Calculated properties

Within r²SCAN, ordered InP0.25Sb0.75 (R3m) (-0.75% axial strain in the [0001] direction) is found to have a volume of 32.6 Å³ per atom.

Cs2AuH5 (I4mm) (-1% biaxial strain in the (001) plane) was studied in r²SCAN, where its hole eff. mass (directional harmonic avg.) equals 1.436 mₑ, its ΔE vs. the undeformed cell equals 0.246 meV atom⁻¹ and its mean in-plane normal stress in the tension-positive convention equals -0.171 GPa.

Within LDA, As2SSe2 (C2/m) (at 0.5 GPa) is found to have a CBM effective mass of 0.14 mₑ.

Within optPBE-vdW, AgCu4CoSn2 (Pmm2) (+2% biaxial strain in the (010) plane, other dimensions held) (remark: doubtful) is found to have an electronic DOS in a window of about ±0.2 eV centered on the Fermi energy of 0.607 states/eV per atom, a spin polarization near the Fermi level of -41.43 %, a maximum site-projected spin moment of 0.967 μB and a ΔE vs. the undeformed cell of 7.714 meV atom⁻¹.

Within GGA-PBEsol, Fe3Ge (Fm-3m) (+0.5% uniaxial strain along [111]) is found to have a lattice constant a of 5.639 angstrom, a ρ of 8.896 g/cm³, an average nearest-neighbor distance of 2.438 angstrom, a shortest bond length from Ge to its first coordination sphere of 2.438 angstrom, a longest Ge–neighbour distance in the first coordination sphere of 2.452 angstrom and a mean strain normal to the load axis of -0.118 %. In experiments on Fe3Ge (Fm-3m), a = 5.77 Å (nanostructure, HAADF-STEM).

Within LDA, Fe7Ni2 (P-31m) is found to have an electronic DOS in a window of about ±0.2 eV centered on the Fermi energy of 1.248 states/eV per atom, a spin polarization near the Fermi level of -32.14 % and a maximum site-projected spin moment of 2.453 μB.

Ag3C6KN6Zn (P312) (cell parameters taken from KAg3CdC6N6) was studied in r²SCAN (remark: doubtful: it relaxed to a cell whose proportions differ from the given one's by over 8%), where its hole eff. mass (directional harmonic avg.) equals 0.941 mₑ.

Within HSE, AuIn4Pd2 (C2/m) is found to have a ΔHf of -0.46 eV/atom.

manganese(II) sulfide (MnS) (P42/mnm) was studied in HSE (remark: not the ground state), where its magnetic moment equals 2.50 Bohr magnetons per atom.

Within HSE12s, C4MnNS5 (C2/c) (at 1 GPa) is found to have a calculated Eg of 1.69 eV.

Within vdW-DF-cx, COTe (R3m) (-1% axial strain in the [11-20] direction) is found to have a ΔE vs. the undeformed cell of 0.155 meV atom⁻¹ and a σ (uniaxial, tension positive) of -0.072 GPa.

Within optB86b-vdW, Se6SnTaZr (Cm) (cell parameters taken from ZrTaSnS6) is found to have an electronic DOS in a window of about ±0.2 eV centered on the Fermi energy of 0.247 states/eV per atom.

Within HSE06+D3(BJ), SSe7Sn3Ti (P3m1) (at 3 GPa) is found to have a calculated smallest direct gap of 0.823 eV.

Within mBEEF, trirutile O6Ta2V (biaxial ε∥ = -1%, (100) plane) (remark: not the ground state) is found to have a volume of 11.5 Å³ per atom. Experimentally, unstrained O6Ta2V (P42/mnm) has a volume of 11.05 Å³/atom (diffraction).

N4Pb2TiZr (P4mm) was studied in PET-MAD-S 1.6 (machine-learned potential), where its ΔHf equals -0.83 eV/atom.

Within HSE, CrCuS3Sr (P21/m) (90° spiral magnetic order) is found to have a magnetic moment of 0.00 Bohr magnetons per atom.

C7H3F2As (P21/m) was studied in HSE06+D3(BJ), where its calculated Eg equals 2.94 eV.

Within GGA-PBEsol, SnSi2 (Pmna) (+2% uniaxial strain along [010]) is found to have a volume of 24.0 Å³ per atom.

Within vdW-DF-C09, PdAg6 (R-3m) is found to have an electronic DOS in a window of about ±0.2 eV centered on the Fermi energy of 0.266 states/eV per atom.

MnNi10 (C2/m) (+2.4% uniaxial strain along [010]) was studied in r²SCAN, where its calculated Eg equals 0.00 eV.

FeMnNi3 (Cmcm) was studied in LDA, where its magnetic moment equals 1.63 Bohr magnetons per atom.

Co6Ge2Sc3U (P3m1) (biaxial ε∥ = +1%, (0001) plane) was studied in HSE, where its volume equals 14.0 Å³ per atom.

IrPt (I41/amd) was studied in vdW-DF2, where its volume equals 16.6 Å³ per atom.

Au4CaSb2 (R-3m) was studied in HSE (remark: doubtful: it includes the strain energy of another functional's geometry), where its ΔHf equals -0.33 eV/atom.